At the DFT (PBE) level, PdPtNi2 (R-3m) shows a volume per atom of 13.5 Å3/atom.
According to DFT-LDA, PtOTe (No. 156) has a volume per atom of 15.6 Å3/atom.
Experimentally, HoP (Fm-3m) has a volume of 22.19 Å³/atom (diffraction). At the r2SCAN meta-GGA level, HoP (Fm-3m) (remark: not the ground state) shows a volume per atom of 22.4 Å3/atom.
According to r²SCAN+rVV10, MnPS4 (No. 12) has a volume per atom of 20.6 Å3/atom.
At the GFN1-xTB (tight binding) level, ordered W0.5Mo0.5Se2 (No. 164) (+3% (0001) biaxial strain) shows a volume per atom of 20.3 Å3/atom.
According to PBE+U, LiNiSbO4 (No. 74) has a volume per atom of 11.5 Å3/atom.
At the PET-OMAD-S (machine-learned potential) level, Ag2In2Bi (No. 8) shows a volume per atom of 22.5 Å3/atom.
At the GFN1-xTB (tight binding) level, AlB3N4 (Pmm2) (at 4 GPa) shows a volume per atom of 9.7 Å3/atom.
According to DFT (PBE), ordered Ge0.8Si0.2 (No. 12) has a volume per atom of 23.2 Å3/atom.
According to PET-MAD-S 1.6 (machine-learned potential), HfWO4 (No. 65) has a volume per atom of 11.9 Å3/atom.
Measurements on LiF (Fm-3m) find a volume of 8.17 Å³/atom (diffraction). At the r²SCAN+D3(BJ) level, lithium fluoride (No. 216) shows a volume per atom of 9.9 Å3/atom.
In experiments on ZnSe (P63mc), the volume is 22.39 Å³/atom (diffraction). According to PBEsol+D3(BJ), wurtzite ZnSe (P63mc) has a volume per atom of 21.7 Å3/atom.